First-principles data

1. defect chalcopyrite HgAl2Se4 (No. 82): DFT-PBE volume 27.0 Å³/atom; vs experiment: volume 24.99 Å³/atom (diffraction)
2. rocksalt hafnium(IV) carbide, at 16 GPa: PET-MAD-S 1.6 (machine-learned potential) volume 11.7 Å³/atom
3. zinc-blende CdTe (F-43m): DFT-PBEsol volume 33.9 Å³/atom; vs experiment: volume 34.01 Å³/atom (diffraction)
4. platinum (Pt): DFT (LDA) volume 14.7 Å³/atom; vs experiment: volume 15.08 Å³/atom (diffraction)
5. iridium (Ir), +1.5% biaxial strain in the (001) plane: optB86b-vdW volume 14.6 Å³/atom; vs experiment: unstrained Ir (Fm-3m): volume 14.15 Å³/atom (diffraction)
6. niobium monophosphide (NbP) (No. 109): PET-OMAD-S (machine-learned potential) volume 15.6 Å³/atom
7. beta-nickel monoaluminide: DFT (LDA) volume 11.4 Å³/atom; vs experiment: volume 11.96 Å³/atom (diffraction)
8. PdRh (No. 123): MACE-MPA-0 (machine-learned potential) volume 14.7 Å³/atom
9. lithium metaniobate (LiNbO3) (No. 173): DFT-PBE volume 10.3 Å³/atom; vs experiment: LiNbO3 (R3c): volume 10.62 Å³/atom (diffraction)
10. β-plumbous fluoride, at 15 GPa: DFT (LDA) volume 14.3 Å³/atom; vs experiment: PbF2 (Fm-3m) at ambient pressure: volume 17.38 Å³/atom (diffraction)
11. TiGa2 (P6/mmm): MACE-MPA-0 (machine-learned potential) volume 15.3 Å³/atom
12. Ru3Cu (No. 187): DFT-PBE volume 13.5 Å³/atom